Calculations on pyrite-type IrTe2 with PBE+D3(BJ) yield an atomic volume of 22.5 Å^3/atom. Experiment gives IrTe2 (C2) a volume of 23.77 Å³/atom (100 K, diffraction).
With PET-OMAD-S (machine-learned potential), we obtain for tetragonal Pb2ZrTiO6 (P4/mmm) an atomic volume of 13.2 Å^3/atom.
With SevenNet-l3i5 (machine-learned potential), we obtain for rhombohedral CrF3 (R-3c) (under biaxial strain of +2.4% in the (0001) plane) an atomic volume of 13.1 Å^3/atom.
With GGA-PBE, we obtain for beta-Si3N4 (+0.5% [0001] uniaxial strain) an atomic volume of 10.7 Å^3/atom. In experiments on unstrained Si3N4 (P63/m), the volume is 10.39 Å³/atom (150 K, diffraction).
Calculations on Sr2SnTiO6 (Pmm2) with SevenNet-l3i5+D3(BJ) (machine-learned potential) yield an atomic volume of 12.9 Å^3/atom.
With Stillinger-Weber (force field), we obtain for trigonal CdHgSTe (P3m1) (under biaxial strain of -1% in the (0001) plane) an atomic volume of 28.8 Å^3/atom.
Calculations on trigonal TaMoSTe3 (P3m1) with rev-vdW-DF2 yield an atomic volume of 24.2 Å^3/atom.
With DFT-LDA, we obtain for α-Ti (P63/mmc) (+1% [1-100] uniaxial strain) an atomic volume of 16.2 Å^3/atom. Measurements on unstrained Ti (P63/mmc) find a volume of 17.66 Å³/atom (diffraction).
With rigid-ion Morse (force field), we obtain for rhombohedral MgZn2O3 (R3) (under biaxial strain of +1.6% in the (0001) plane) an atomic volume of 11.8 Å^3/atom.
Calculations on rhombohedral Hf2Ti2CN3 (R3m) (under biaxial strain of -1% in the (0001) plane) with GGA-PBE yield an atomic volume of 10.8 Å^3/atom.
With GGA-PBEsol, we obtain for orthorhombic NbMoO5 (Amm2) (under biaxial strain of +1.2% in the (001) plane) an atomic volume of 13.5 Å^3/atom.
Calculations on cubic LiH (Fm-3m) (under biaxial strain of -1% in the (111) plane) with MACE-MPA-0+D3(BJ) (machine-learned potential) yield an atomic volume of 7.3 Å^3/atom. Measurements on unstrained LiH (Fm-3m) find a volume of 8.16 Å³/atom (diffraction).
With rSCAN, we obtain for orthorhombic ZrTi2Si2Ge (Cmmm) (-0.75% [100] uniaxial strain) an atomic volume of 16.2 Å^3/atom.
With RPBE, we obtain for cubic KHgCl3 (Pm-3m) (under 2 GPa pressure) an atomic volume of 30.1 Å^3/atom.
With GGA-PBE, we obtain for cubic MgCr4O8 (F-43m) an atomic volume of 11.1 Å^3/atom.
With optB88-vdW, we obtain for orthorhombic Ta2TiMoS8 (Pmm2) an atomic volume of 19.2 Å^3/atom.